- CoGe2 (cobalt digermanide) (space group I4/mcm, No. 140): r²SCAN lattice constant a 5.708 Å, lattice constant c 5.035 Å, density 8.268 g/cm³, mean distance to the nearest neighbour 2.488 Å, shortest distance from Co to another atom 2.488 Å [measured: CoGe2 (face-centered orthorhombic): density = 7.5 g/cm³]
- CCl3F3Ge (space group C2/m, No. 12): HSE06+D3 lattice constant a 12.13 Å, lattice constant b 9.454 Å, lattice constant c 6.398 Å, density 2.247 g/cm³, mean distance to the nearest neighbour 1.712 Å, β of the conventional cell 91.99 °
- Rb2LiCrI6 (space group P-3m1, No. 164), (0001) biaxial strain, ε = -1.5%: GGA-PBEsol lattice constant a 7.761 Å, lattice constant c 6.901 Å, density 4.572 g/cm³, mean distance to the nearest neighbour 2.947 Å, shortest distance from Li to its first shell of neighbours 2.883 Å, longest distance from Li to its first shell of neighbours 2.883 Å
- Mg2C3 (space group Pnnm): HSE lattice constant a 5.266 Å, lattice constant b 6.395 Å, lattice constant c 3.717 Å, density 2.246 g/cm³, mean distance to the nearest neighbour 1.668 Å, shortest distance from C to its first shell of neighbours 1.320 Å [measured: a = 5.279 Å (powder X-ray diffraction, on the paper's own axes), density = 2.204 g/cm³ (X-ray)]
- Sr2Ge3Se8 (space group C2/m, No. 12): r²SCAN lattice constant a 14.85 Å, lattice constant b 7.613 Å, lattice constant c 6.539 Å, density 4.840 g/cm³, mean distance to the nearest neighbour 2.619 Å, β of the conventional cell 108.0 °
- B19 MoRh (space group Pmma), +2.4% uniaxial strain along [100]: r²SCAN lattice constant a 4.514 Å, lattice constant b 2.726 Å, lattice constant c 4.779 Å, density 11.23 g/cm³, mean distance to the nearest neighbour 2.726 Å, shortest distance from Mo to its first shell of neighbours 2.726 Å
- Cu6In2BiSb (space group P-6m2, No. 187): r²SCAN lattice constant a 4.429 Å, lattice constant c 10.56 Å, density 8.717 g/cm³, mean distance to the nearest neighbour 2.554 Å
- AlB5N6 (space group P3m1, No. 156): GGA-PBEsol lattice constant a 2.639 Å, lattice constant c 13.15 Å, density 3.456 g/cm³, mean distance to the nearest neighbour 1.575 Å, shortest distance from B to its first shell of neighbours 1.527 Å, longest distance from B to its first shell of neighbours 1.614 Å